r2SCAN gives Fe5Ni2 (space group I4/mmm, no. 139) (remark: the magnetic order is undecided) a magnetic moment of 2.16 μB/atom. r2SCAN predicts that CdIn4P4S (space group R3m) has a density of 4.70 g/cm³, an energy above competing phases of 8 meV/atom and a cohesive energy of 3.17 eV/atom. the study of a defect (r2SCAN, against HSE06's band edges) predicts that interstitial S in MgBeSn2P4 (space group I-4) has a defect's formation energy in mid-gap, under the growth that favours it of 2.97 eV and an interstitial's formation energy in mid-gap, from its element of 0.94 eV. r2SCAN gives La2Mn2O3Se2 (space group I4/mmm, no. 139) a largest atomic moment of 3.92 μB, a magnetisation of 0.00 T and a lead of parallel spins over the best other order of -172 meV per magnetic atom. Experiment gives it an ordered moment of 4.5 μB (tetragonal layered, for Mn, neutron powder diffraction). G0W0 with spin-orbit coupling predicts that Li2ZnSe2 (space group P3m1) has a computed band gap of 2.99 eV. r2SCAN predicts that TaW3B4 (space group Pmm2, no. 25) has a mean surface energy of the equilibrium shape of 2.70 J/m², a flatness of the equilibrium shape of 1.04, an elongation of the equilibrium shape of 1.01, a sphericity of the equilibrium shape of 0.92 and a formation energy of a 5 nm particle of -0.266 eV per atom. r2SCAN predicts that RuGe63 (space group P-43m) has a volume of 22.8 Å³/atom. HSEsol predicts that Ba4Sn11OsO16 (space group P1, no. 1) (remark: the magnetic order is undecided) has a largest atomic moment of 0.95 μB and a magnetisation of 0.04 T. the study of a defect (r2SCAN+rVV10, against HSE06's band edges) gives a Ni interstitial defect (Ni(i)) in GeAs2Se4 (space group R-3m, no. 166) a defect's formation energy in mid-gap, under the growth that favours it of 1.08 eV and an interstitial's formation energy in mid-gap, from its element of 0.18 eV. r2SCAN+rVV10 gives Bi7AuGe8Te20 (space group Cm, no. 8) a shear modulus of 16 GPa and a Young's modulus of 40 GPa. r2SCAN+U predicts that Mo31O45(SO3) (space group R3, no. 146) has a largest atomic moment of 1.74 μB, a magnetisation of 0.02 T and a lead of parallel spins over the best other order of -201 meV per magnetic atom. r2SCAN+rVV10 gives CdGaAsS (space group R3m) an electrons' distance to the next band at their edge of 1.10 eV, a holes' least distance to the next band, among the states near their edge of 0.00 eV, a hole mass in the lightest direction of 0.31 mₑ, a hole mass in the heaviest direction of 1.75 mₑ, a distance from the holes' edge to the other spin's of 0.00 eV and a holes' distance to the next band at their edge of 0.00 eV. r2SCAN predicts that the (001) surface of Zr2Ni6Cu (space group C2/m) (no spin) has a work function of 4.84 eV. r2SCAN predicts that Ca2IrO4 (space group P-62m) has a density of 6.65 g/cm³, an energy above competing phases of 44 meV/atom, a cohesive energy of 5.48 eV/atom and a states at Fermi level of 0.18 per eV per atom. PBEsol gives Zr2V6Sb9 (space group P4/nmm, no. 129) a bulk modulus of 111 GPa. r2SCAN predicts that LaPt5(10-10) surface (space group P6/mmm, no. 191) has a surface energy of 1.71 J/m2. r2SCAN gives PtTl (space group P6/mmm) a formation energy of -0.16 eV/atom. HSE06 predicts that CuZn2AlSe4 (space group I-4, no. 82) has a computed least direct gap of 2.25 eV and a computed band gap with spin-orbit coupling of 2.16 eV. r2SCAN+rVV10 predicts that Ca2NbO4 (space group Pbam, no. 55) has a shear modulus of 62 GPa and a Young's modulus of 162 GPa. HSE06 gives TiO(SO4) (space group Pnma) a formation energy of -2.15 eV/atom. In the lab, TiO(SO4) (phase not stated) shows a formation enthalpy of -1637 kJ/mol (298 K). the study of doping limits (r2SCAN, against HSE06's band edges) gives Zr9SnO20 (space group C2/m, no. 12) a p-type doping limit above the valence-band top of 1.15 eV. r2SCAN gives Sc5Rh4Ge10 (space group P4/mbm, no. 127) a density of 6.77 g/cm³, an energy above competing phases of 21 meV/atom, a cohesive energy of 4.99 eV/atom and a states at Fermi level of 0.39 per eV per atom. r2SCAN gives Dy2ThRu (space group Pnma) (remark: 4f levels left out) a computed band gap of 0.00 eV. r2SCAN predicts that ZrTi16Fe15 (space group Fm-3m, no. 225) has a bulk modulus of 113 GPa.